First-principles data

Task: estimate the DFT (PBEsol) result for Ti3CoSi8 in Pm-3m (on the lattice of CoNi3Si8).
Answer: mean nearest-neighbour distance 2.192 Å and mean Ti-site bond distance (CN = 8) 2.390 Å

Q: What does r2SCAN+D3(BJ)-ATM give for GaBNP in P3m1, No. 156?
A: The bulk modulus B is 174 GPa.

Task: estimate the B3LYP result for SnS in Imm2, No. 44 (-1.2% isotropic strain within the (010) plane) (remark: doubtful: the step to a band edge, which was taken from another method's bands, may not hold here).
Answer: theoretical VBM–CBM gap 1.13 eV
In experiments on unstrained SnS (alpha-SnS, orthorhombic Pnma), the band gap is 1.05 eV.

Q: What does GLLB-SC give for ordered In0.5Ga0.5N in P3m1, No. 156?
A: The theoretical VBM–CBM gap is 0.94 eV.
In experiments on In0.5Ga0.5N (alloy, wurtzite, P63mc), the band gap is 1.75 eV (film, 295 K, optical absorption).

Q: What does HSE06@PBE give for Al3Nb3N8 in P-6 (at 15 GPa)?
A: The theoretical VBM–CBM gap is 1.95 eV.

Q: What does PET-MAD-S 1.6 (machine-learned potential) give for Be in P63/mmc (-1.6% biaxial strain in the (0001) plane) (remark: without LO-TO splitting)?
A: The maximum zone-center phonon frequency (no LO-TO splitting) is 664 cm^-1.

Task: estimate the WC result for AlBN2 in R3m, No. 160 (+2% (0001) biaxial strain, out-of-plane dimension fixed).
Answer: hole effective mass (harmonic mean over directions) 0.633 m_0

Q: What does HSE06@PBE give for thortveitite-type In2Ge2O7?
A: The theoretical VBM–CBM gap is 3.44 eV.
Measurements on it find a band gap of 4.43 eV.